Task: estimate the rSCAN result for the neutral point defect Brᵢ in V₂ScN₂Br (P6̄m2) (24-atom simulation cell).
Answer: N(E) within ~0.4 eV of EF 0.554 states/eV per atom, spin polarisation near the Fermi level 30.62 %, total magnetic moment per cell 9.33 μ_B and maximum local spin moment 1.508 μ_B

Task: estimate the r²SCAN result for SnGe (Iba2).
Answer: N(E) within ~0.4 eV of EF 0.203 states/eV per atom and mixing energy relative to Sn and Ge in the Ia3̄ structure 27.03 meV/atom

Q: What does GGA-PBEsol give for the neutral point defect Pd_Au in AuPd (R3̄m) (biaxial ε∥ = -0.5% in (0001) ({111} in cubic indices), 32 atoms/cell)?
A: The average outward movement of the atoms coordinating the defect site is -0.016 Å and the largest displacement magnitude among host-lattice atoms is 0.020 Å.

Q: What does GGA-PBE give for the (10-10) surface of CoMn (R-3m) (3.5 Å film) (remark: doubtful)?
A: The N(E) within ~0.2 eV of EF is 2.012 states/eV per atom.

Task: estimate the r2SCAN+rVV10 result for the neutral point defect P_Sb in In₄SbP₃ (P4̄3m) (vs. pure elements, 32 atoms/cell) (remark: doubtful: it includes the strain energy of another functional's geometry).
Answer: formation energy E_f -0.5 eV

Q: What does HSEsol give for a sheet of Sb2S3 (R-3m) (1 layer)?
A: The E_vac − E_CBM is 5.0 eV.

Q: What does r²SCAN give for Sc₂AsP (P4/mmm)?
A: The volumetric mass density is 4.119 g cm⁻³, the ⟨dNN⟩ is 2.702 Å, the avg. distance from As to its 6 NNs is 2.702 Å and the avg. distance from P to its 6 NNs is 2.702 Å.

In the lab, the (110) surface of GaSb (F-43m) shows an electron affinity of 4.06 eV (single crystal, (110) face, photoelectric threshold minus gap).
Task: estimate the GGA-PBE result for the (110) surface of zinc-blende GaSb (F-43m) (13.2 Å film).
Answer: E_vac − E_CBM 4.1 eV

Q: What does r2SCAN+rVV10 give for cubic ScB₁₂ (001) (3.7-Å-thick slab) (remark: doubtful: it includes the strain energy of another functional's geometry)?
A: The surface energy is 4.1 J m-2.

Measurements on undoped Cd2BaP2 (P-3m1) find a band gap of 1.46 eV (powder, photoluminescence).
Task: estimate the r²SCAN result for the neutral point defect Cd_P in Cd₂BaP₂ (P3̄m1) (30-atom simulation cell) (remark: doubtful: the moment doesn't fit the electron count, so bands are partly filled on this k-mesh).
Answer: computed widest DOS gap near the Fermi level EF 0.475 eV and computed energy gap between occupied and unoccupied states 0.000 eV

Q: What does LDA give for the (101) surface of CaCo2As2 (I4/mmm) (3.7 Å film)?
A: The work function Φ is 4.7 eV.

Task: estimate the HSE06@PBE result for beta-Ge₃N₄ (0001) (4.6-Å-thick slab).
Answer: computed energy gap 1.6 eV

Q: What does GGA-PBEsol give for the point defect N_O (3-fold site) in ZrO₂ (Pnma) (N doping level: 6.25%)?
A: The total magnetic moment per cell is 0.999 μ_B.

Q: What does GGA-PBE give for a neutral Cu interstitial in In3AlO6 (R3) (40-atom cell, from the pure elements)?
A: The formation energy E_f is 3.5 eV.

Task: estimate the LDA result for IrTiO₄ (100) (Cmmm) (12.7-Å-thick slab).
Answer: surface energy 1.7 J m-2

Task: estimate the rigid-ion Morse (force field) result for Sn₂ZnMg₃Si₂O₁₂ (R3).
Answer: V/N 10 Å³ per atom

Task: estimate the r²SCAN result for ZnSiN₂ (112̄0) (P3m1) (9.1-Å-thick slab).
Answer: E_vac − E_CBM 3.8 eV

Q: What does EAM (force field) give for CuNiTi (I4mm) (remark: doubtful: it relaxed to a cell whose proportions differ from the given one's by over 8%)?
A: The V/N is 14 Å³ per atom.

Task: estimate the RPBE result for WNbTaC₃ (010) (Imm2) (4.4-Å-thick slab) (remark: doubtful: it includes the strain energy of another functional's geometry).
Answer: surface energy 1.2 J m-2

Q: What does vdW-DF2 give for a thin film exposing the (111) face of Mo (roughly 8 Å in thickness, outermost Mo sites occupied by Fe)?
A: The net magnetic moment μ is 0.5 μB per atom.

Q: What does vdW-DF give for a sheet of SiGe3H (with F for the outermost H)?
A: The E_vac − E_CBM is 6.8 eV.

Q: What does GGA-PBE give for TlErSeTe (112̄0) (R3m) (4.3-Å-thick slab)?
A: The ⟨dNN⟩ is 2.884 Å, the film thickness (nucleus to nucleus) is 2.707 Å and the shortest interatomic distance d_min is 2.719 Å.

Task: estimate the GGA-PBEsol result for the (100) surface of NiIrSi2 (Pmn21) (3.4 Å film).
Answer: work function Φ 4.6 eV

Q: What does PBE+D3(BJ) give for In₂SeS (R3m)?
A: The lowest ω_opt(Γ) (< 0 if imaginary) is 41.70 cm-1.

Task: estimate the LDA result for Sn₂IrCuIn₂ (112̄0) (R3̄m) (4.5-Å-thick slab).
Answer: ⟨dNN⟩ 2.653 Å, film thickness (nucleus to nucleus) 2.291 Å and shortest interatomic distance d_min 2.609 Å

Q: What does GGA-PBE give for Fe₆Mn (C2/m)?
A: The N(E) within ~0.2 eV of EF is 0.993 states/eV per atom, the spin polarisation near the Fermi level is 48.35 % and the maximum local spin moment is 2.267 μ_B.

As measured, SiO2 (amorphous) has an electron affinity of 0.9 eV (298 K).
Q: What does HSE06@PBE give for the (001) facet of moganite (SiO₂) (C2/c) (10.3-Å-thick slab)?
A: The E_vac − E_CBM is 4.2 eV.

Task: estimate the GGA-PBE result for TaRhO₄ (I4₁md) (remark: doubtful: it includes the strain energy of another functional's geometry).
Answer: formation energy -1.9 eV atom⁻¹

Q: What does WC give for NbSb₂ (010) (C2/m) (5.4-Å-thick slab)?
A: The work function Φ is 4.3 eV.

Q: What does LDA give for CsCl-type MnV (110) (10.2-Å-thick slab) (remark: doubtful)?
A: The work function Φ is 5.1 eV.

Q: What does GGA-PBEsol give for the point defect Ir_Ru in RuCo₃ (P6₃/mmc) (site fraction 1/6)?
A: The N(E) within ~0.4 eV of EF is 1.421 states/eV per atom, the spin polarisation near the Fermi level is 14.94 %, the total magnetic moment per cell is 19.23 μ_B and the maximum local spin moment is 1.024 μ_B.

Q: What does GGA-PBEsol give for the point defect Nb_Ti (6-fold site) in Ti₃C₂Ge (P6₃/mmc) (site fraction 1/24)?
A: The N(E) within ~0.4 eV of EF is 0.312 states/eV per atom.